First-principles data

formula & symmetry & system & theory & remark & result & experiment \\
\hline
monoclinic Na$_{2}$LaYTe$_{2}$S$_{2}$ & #10 & - & r2SCAN & doubtful & effective mass of electrons 0.50 m_e & - \\
monoclinic CoNi$_{4}$ & #12 & - & MEAM (force field) & - & shear modulus (VRH average) 92.88 GPa; VRH-averaged elastic modulus E 241.1 GPa; ν (Hill average) 0.298; longitudinal acoustic velocity (polycrystalline average) 6.021 km s⁻¹; aggregate shear-wave velocity V$_{S}$ 3.232 km s⁻¹; Debye temperature from elastic wave velocities 483.6 K & - \\
tetragonal SrAu$_{2}$Ga$_{2}$ & #129 & neutral Ga vacancy (5-fold site), supercell size: 30 atoms, reference: pure elements & PET-OMat-S (machine-learned potential) & - & ΔE$_{f}$ 0.80 eV & - \\
(110) tetragonal Ag$_{4}$CuZn$_{5}$ surface & #123 & film 8.3 angstroms in thickness & HSE06 & - & computed energy band gap 0.00 eV & - \\
orthorhombic ZrWGe & #62 & - & SevenNet-0 (machine-learned potential) & doubtful: it relaxed to a cell whose proportions differ from the given one's by over 8% & heat of formation -0.52 eV per atom & - \\
Ti5Se4 & I4/m & I substituting for Se, 1 in 12 & r2SCAN & - & electronic DOS in a window of about ±0.4 eV centered on the Fermi energy 0.716 states/eV per atom & - \\
(110) tetragonal Nb$_{2}$Mo$_{3}$ surface & #123 & film 9.0 angstroms in thickness & r²SCAN+SOC & - & electronic DOS in a window of about ±0.2 eV centered on the Fermi energy 0.716 states/eV per atom & - \\
moganite (SiO2) & C2/c & - & PBEsol & - & cell volume per atom 13.0 A^3/atom & volume 12.67 Å³/atom (298 K, diffraction) \\
monoclinic CaSeO$_{3}$ & #14 & Sb substitutional on Se, sublattice concentration 1/8 & PBEsol & doubtful: two programs disagree under PBEsol & energy of substitution 0.56 eV & - \\
Sr$_{2}$ZnO$_{2}$I$_{2}$ & - & N substitutional on O in a sheet, sublattice concentration 1/8 & HSE06 & doubtful & computed maximum gap around the Fermi energy 1.450 eV; computed HOMO-LUMO energy gap ΔE$_{HL}$ 1.306 eV; total spin magnetic moment of the cell 1 Bohr magnetons; largest local magnetic moment (spin contribution) 0.572 Bohr magnetons & - \\
monoclinic ordered In$_{0.2}$Ga$_{0.2}$Al$_{0.6}$Sb & #8 & - & LDA & doubtful: it includes the strain energy of another functional's geometry & heat of formation -0.14 eV per atom & - \\
(001) monoclinic RbAuBr$_{4}$ surface & #14 & film 13.1 angstroms in thickness & HSE06 & - & surface energy per unit area 0.05 J m⁻² & - \\
tetragonal Pt$_{5}$Au$_{4}$ & #139 & neutral Pt-on-Au antisite, 27 atoms/cell & r²SCAN+rVV10 & doubtful & electronic DOS in a window of about ±0.4 eV centered on the Fermi energy 0.965 states/eV per atom & - \\
VAu3 & P4/nmm & (100) surface, 9.3 Å film & LDA & - & electronic DOS in a window of about ±0.2 eV centered on the Fermi energy 0.480 states/eV per atom & - \\
trigonal RuNiCu & #156 & Ag substitutional on Ru, sublattice concentration 1/9 & r²SCAN+SOC & doubtful: it includes the strain energy of another functional's geometry & energy of substitution 0.67 eV & - \\
hexagonal Ti$_{2}$GeN & #194 & Bi substitutional on Ti, 6.25% Bi doping & HSE06 & - & electronic DOS in a window of about ±0.4 eV centered on the Fermi energy 0.444 states/eV per atom & - \\
cubic NaAu$_{3}$TiTe$_{4}$ & #215 & neutral Na-on-Au antisite, 36 atoms/cell & TASK & - & computed maximum gap around the Fermi energy 1.335 eV; computed HOMO-LUMO energy gap ΔE$_{HL}$ 1.335 eV & - \\
orthorhombic In$_{3}$GeO$_{6}$ & #36 & Sn substitutional on In (5-fold site), sublattice concentration 1/12 & LDA & - & electronic DOS in a window of about ±0.4 eV centered on the Fermi energy 0.093 states/eV per atom & - \\
rhombohedral Al$_{7}$P$_{2}$AsSb$_{4}$ & #160 & Sn substitutional on Sb (site 1 of 4), sublattice concentration 1/16 & PBEsol & - & energy of substitution 0.93 eV & - \\
monoclinic Cu$_{5}$NiAl$_{6}$ & #10 & - & MACE-MPA-0 (machine-learned potential) & doubtful: it relaxed to a cell whose proportions differ from the given one's by over 8% & Debye temperature from elastic wave velocities 387.6 K & - \\
rhombohedral Hf$_{6}$C$_{5}$ & #166 & neutral Hf vacancy (site 3 of 3), 33 atoms/cell & r2SCAN & - & electronic DOS in a window of about ±0.4 eV centered on the Fermi energy 0.317 states/eV per atom & - \\
orthorhombic W$_{2}$Al$_{3}$Ge & #38 & - & TM & doubtful: it includes the strain energy of another functional's geometry & heat of formation -0.03 eV per atom & - \\
(110) monoclinic SrAg$_{3}$Ga$_{2}$ surface & #12 & film 8.2 angstroms in thickness & PBEsol & - & work function Φ 3.40 eV & - \\
(111) cubic Ni surface & #225 & film 10.0 angstroms in thickness & r2SCAN & - & net magnetic moment μ 0.74 μB per atom & - \\
hexagonal CrSi$_{2}$ & - & Ca substitutional on Cr, sublattice concentration 1/9 & PBEsol & doubtful & total spin magnetic moment of the cell 0.221 Bohr magnetons; largest local magnetic moment (spin contribution) 0.051 Bohr magnetons & - \\
orthorhombic Ir$_{5}$RhAl$_{6}$ & #65 & neutral interstitial N, 36 atoms/cell & optB88-vdW & - & electronic DOS in a window of about ±0.4 eV centered on the Fermi energy 0.277 states/eV per atom & - \\
FeCo$_{4}$ & - & (0001) thin film, approximately 8 Å thick, {111} in cubic notation, with nickel replacing the outermost cobalt & rev-vdW-DF2+SOC & - & net magnetic moment μ 1.59 μB per atom & - \\
monoclinic HfGeO$_{4}$ & #15 & Pb substitutional on Hf, sublattice concentration 1/4 & HSE06 & - & computed maximum gap around the Fermi energy 3.479 eV; computed HOMO-LUMO energy gap ΔE$_{HL}$ 3.479 eV & - \\
(100) tetragonal BaMgO$_{2}$ surface & #129 & film 11.8 angstroms in thickness & PBEsol+D3 & doubtful: it includes the strain energy of another functional's geometry & surface energy per unit area 1.15 J m⁻² & - \\
Sc2PbHfO6 & R3 & neutral O vacancy (site 2 of 2), 40-atom cell, from the pure elements & PBEsol & - & ΔE$_{f}$ 6.00 eV & - \\
monoclinic Sc$_{8}$C$_{2}$O & #12 & neutral interstitial H, 33 atoms/cell & r2SCAN & - & electronic DOS in a window of about ±0.4 eV centered on the Fermi energy 0.962 states/eV per atom & - \\
HfNb$_{2}$Ge & - & (001) thin film, film thickness ~8 Å, plane indexed on the ordered lattice, V replacing the outermost Nb atoms & HSE06 & - & work function Φ 4.11 eV & - \\